Calculated properties

NbHf₂TiO₈ (space group P2)
functional: GGA-PBEsol
formation energy: -3.23 eV per atom

ordered PbZr₀.₅Ti₀.₅O₃ (space group P4mm), under biaxial strain of -1.2% in the (001) plane
functional: LDA
energy relative to the unstrained cell: 2.395 meV/atom
mean in-plane stress, positive in tension: -2.289 GPa

AgLi₃ (space group Fm3̄m), under biaxial strain of +2.4% in the (001) plane, other dimensions fixed
functional: BLYP
computed band gap: 0.00 eV

ordered Cu₃Al₀.₅Ga₀.₅ (space group Pmm2)
functional: GGA-PBE
volume: 12.7 Å³ per atom

wurtzite BP
functional: vdW-DF-C09
elastic constant C33: 447.6 GPa
elastic constant C44: 128.7 GPa
Poisson's ratio (Hill average): 0.139
Vickers hardness (empirical estimate): 23.66 GPa
longitudinal speed of sound in a polycrystal: 11.32 km/s
transverse speed of sound in a polycrystal: 7.331 km/s
lab value: BP (F-43m): Poisson's ratio 0.19, Vickers hardness 33 GPa (indentation)

rock-salt VC (space group Fm-3m), on the lattice of VN
functional: GGA-PBE
density of states within about 0.2 eV of the Fermi level: 0.549 states/eV per atom
mean Fermi velocity: 4.758 10⁵ m/s
shear modulus (Hill average): 231.3 GPa
Young's modulus (Hill average): 566.5 GPa
elastic constant C11: 726.7 GPa
elastic constant C12: 150.5 GPa
lab value: unstrained VC (Fm-3m): shear modulus 157 GPa (298 K), Young's modulus 430 GPa (polycrystal, ultrasonic)

ordered Mo₀.₅W₀.₅S₂ (space group P6̄m2)
functional: PET-OMat-S+D3(BJ) (machine-learned potential)
volume: 17.6 Å³ per atom

ordered Hf₀.₅Zr₀.₅O₂ (space group C2/m), C2/m chemical order, 25% hetero-pairs
functional: PET-OMAD-S (machine-learned potential)
volume: 14.0 Å³ per atom

PtHgPb (space group Imma)
functional: PET-OMat-S (machine-learned potential)
lowest optical phonon at the zone centre (negative if imaginary): -45.44 cm⁻¹

ordered GeSe₀.₇₅Te₀.₂₅ (space group Pm)
functional: r²SCAN+rVV10
mean electron effective mass: 0.27 electron masses

Pb2Sn2S2TeSe (space group Pmm2), +2% biaxial strain in the (001) plane
functional: WC
computed band gap: 0.00 eV

PbTiSr₂O₆ (space group Fm3̄m)
functional: SevenNet-l3i5 (machine-learned potential)
remark: without LO-TO splitting
highest zone-center phonon frequency: 763 cm⁻¹

ordered Al₀.₇₅In₀.₂₅As (space group P4̄3m), [110] axis strained uniaxially by +1%
functional: GW (G0W0 from PBE)
computed smallest direct gap: 1.798 eV

ordered Ge₀.₅Si₂Sn₀.₅C₂ (space group P3m1), under biaxial strain of +0.8% in the (112̄0) plane
functional: SevenNet-0 (machine-learned potential)
energy relative to the unstrained cell: 1.400 meV/atom
mean in-plane stress, positive in tension: 2.085 GPa

CaCO3 (space group Pnma)
functional: r²SCAN
formation energy: -2.45 eV per atom
lab value: formation enthalpy -1207 kJ/mol, or -2.502 eV/atom (orthorhombic)

ordered CdS₀.₁₂₅Te₀.₈₇₅ (space group Pmmm)
functional: GGA-PBEsol
remark: doubtful
density of states within about 0.4 eV of the Fermi level: 0.304 states/eV per atom

ordered Ga₀.₅Al₀.₅Sb₀.₇₅As₀.₂₅ (space group R3m)
functional: PBE+D3
computed band gap: 0.00 eV

MoTiN₂ (space group Pmm2)
functional: PET-MAD-S 1.6 (machine-learned potential)
formation energy: -1.26 eV per atom

InCo₂CuO₄ (space group C2/m), under biaxial strain of +2% in the (001) plane
functional: PET-OMat-S (machine-learned potential)
energy relative to the unstrained cell: 7.986 meV/atom
mean in-plane stress, positive in tension: 5.751 GPa

NbSiC2 (space group P3m1)
functional: GGA-PBE
density of states within about 0.2 eV of the Fermi level: 0.237 states/eV per atom
shear modulus (Hill average): 75.57 GPa
Young's modulus (Hill average): 200.7 GPa
elastic constant C11: 339.1 GPa
elastic constant C12: 100.0 GPa
elastic constant C13: 124.8 GPa

B₄NP₃ (space group R3m)
functional: GGA-PBE
remark: doubtful
mean electronic relative permittivity: 8.507

MgSnV2O8 (space group Amm2)
functional: r²SCAN
computed band gap: 1.11 eV

MoTaSe₄, atomically thin sheet, uniaxial ΔL/L0 = -1% along the in-plane direction orthogonal to a shortest lattice vector
functional: r²SCAN
work function: 5.60 eV

NbScBa₂O₆ (space group P4/mmm), [110] axis strained uniaxially by +2%
functional: GGA-PBEsol
energy relative to the unstrained cell: 4.017 meV/atom
uniaxial stress, positive in tension: 4.858 GPa